Experimentally, SmAlO3 (Pnma) has a = 5.29, b = 7.474, c = 5.291 Å (diffraction, on the paper's own axes). Within PBE+D3, SmAlO3 (Pnma) is found to have a lattice constant a of 5.310 Å, a lattice constant b of 7.488 Å and a lattice constant c of 5.290 Å.

Experiment gives Ni3Sn4 (C2/m) a = 12.214, b = 4.06, c = 5.219 Å (diffraction, on the paper's own axes). Ni3Sn4 (C2/m) was studied in LAK, where its lattice constant a equals 12.413 Å, its lattice constant b equals 4.153 Å, its lattice constant c equals 5.292 Å and its cell angle β equals 105.14 degrees.

As measured, TmNi2B2C (I4/mmm) has a = 3.487, c = 10.586 Å (295 K, neutron diffraction). Within HSEsol, TmNi2B2C (I4/mmm) is found to have a lattice constant a of 3.469 Å and a lattice constant c of 10.158 Å.

When CoSb2O6 (P42/mnm) is measured, a = 4.654, c = 9.28 Å (trirutile). Within optB88-vdW, trirutile CoSb2O6 is found to have a lattice constant a of 4.700 Å and a lattice constant c of 9.482 Å.